{"compound": "CH7N7O4", "space_group": "Pc", "method": "LDA", "calculated band gap [eV]": 2.27}
{"compound": "CdAg3", "space_group": "P63/mmc", "system": "under biaxial strain of -1.5% in the (0001) plane", "method": "r2SCAN", "calculated band gap [eV]": 0.00}
{"compound": "CrRePt6", "space_group": "P4/mmm", "method": "PBEsol", "calculated band gap [eV]": 0.00}
{"compound": "MnPd", "space_group": "P4/mmm", "system": "at 12 GPa", "method": "HSE06", "remark": "not the ground state", "calculated band gap [eV]": 0.00}
{"compound": "MnCo4Al2Cd", "space_group": "Pmmm", "method": "r2SCAN", "calculated band gap [eV]": 0.00}
{"compound": "Y4S3O4", "space_group": "Amm2", "method": "LDA", "calculated band gap [eV]": 2.01}
{"compound": "Sr6Al2O", "space_group": "Fm-3m", "method": "HSE06", "calculated band gap [eV]": 0.00}
{"compound": "Fe3Sn4", "space_group": "C2/m", "system": "under 1.5 GPa pressure", "method": "PBEsol", "calculated band gap [eV]": 0.00}
{"compound": "Y6WS12", "space_group": "R-3", "system": "biaxially strained by -2.4% in the (0001) plane, cell otherwise fixed", "method": "PBEsol", "calculated band gap [eV]": 0.48}
{"compound": "EuNiSn3", "space_group": "I4mm", "method": "MGGAC", "calculated band gap [eV]": 0.00}
{"compound": "Li2YScSe4", "space_group": "P2/m", "method": "WC", "calculated band gap [eV]": 1.16}
{"compound": "Cd5ZnSTe5", "space_group": "Pmm2", "method": "evGW0@r²SCAN", "calculated band gap [eV]": 1.67}
{"compound": "AlAu3O6", "space_group": "C2/m", "system": "+1% uniaxial strain along [010]", "method": "DD-r²SCANH", "calculated band gap [eV]": 2.27}
{"compound": "Hf3PtSe8", "space_group": "P1", "method": "HSE06+D3", "calculated band gap [eV]": 1.08}
{"compound": "YLuC3N6", "space_group": "Cm", "system": "on the lattice of YScC3N6", "method": "HSE06", "calculated band gap [eV]": 3.59}
{"compound": "BaMgF4", "space_group": "Cmcm", "expt.": "BaMgF4 (Cmc21): optical gap 9.5 eV (absorption onset from transmission and excitation spectra)", "method": "B1WC", "calculated band gap [eV]": 9.03}
{"compound": "Ag2LiSbTe4", "space_group": "I-42m", "method": "HSE03", "calculated band gap [eV]": 0.51}
{"compound": "3R-TaSe2", "expt.": "band gap 0 eV (a metal, no gap)", "method": "r²SCAN+D3(BJ)", "calculated band gap [eV]": 0.00}
{"compound": "Hg3S2Se", "space_group": "P63mc", "system": "+1% biaxial strain in the (0001) plane", "method": "MS0", "calculated band gap [eV]": 0.00}
{"compound": "PtAg3Cu4", "space_group": "Pmm2", "system": "under biaxial strain of +0.5% in the (100) plane", "method": "vdW-DF-C09", "calculated band gap [eV]": 0.00}
{"compound": "Bi3SbSeTe5", "space_group": "R3m", "system": "under 0.5 GPa pressure", "method": "TPSSh", "calculated band gap [eV]": 0.72}
{"compound": "MnRh2Ga4", "space_group": "P4/mmm", "method": "HSE06", "calculated band gap [eV]": 0.00}
{"compound": "Co7GeSi6", "space_group": "P4/mmm", "method": "vdW-DF2", "calculated band gap [eV]": 0.00}
{"compound": "Mg2Sn2STe3", "space_group": "P4mm", "method": "PBEsol", "remark": "doubtful: the gap is so narrow that the bands may be crossed or inverted", "calculated band gap [eV]": 0.13}
{"compound": "Fe3Co3Ni", "space_group": "I4mm", "system": "-1.2% biaxial strain in the (110) plane", "method": "HSE06", "calculated band gap [eV]": 0.00}
{"compound": "Fe4Pt3Co", "space_group": "C2/m", "method": "PBEsol+DMFT", "calculated band gap [eV]": 0.00}
{"compound": "Li2RhO3", "space_group": "Immm", "method": "PBEsol", "calculated band gap [eV]": 0.00}
{"compound": "MnGeSe4", "space_group": "C2/m", "method": "r2SCAN", "calculated band gap [eV]": 0.00}
{"compound": "C5FeSe5", "space_group": "C2/c", "system": "under biaxial strain of +1% in the (100) plane", "method": "MS-PBEl", "calculated band gap [eV]": 1.70}
{"compound": "Co6CdHg2Si3", "space_group": "Cmmm", "method": "HSE06", "calculated band gap [eV]": 0.00}
{"compound": "NaF5", "space_group": "I41/amd", "system": "at 5 GPa", "method": "r2SCAN", "calculated band gap [eV]": 1.24}
{"compound": "LaCdPS", "space_group": "R-3m", "system": "strained +5.4% in shear between [0001] and [1-100]", "method": "TPSS", "calculated band gap [eV]": 0.69}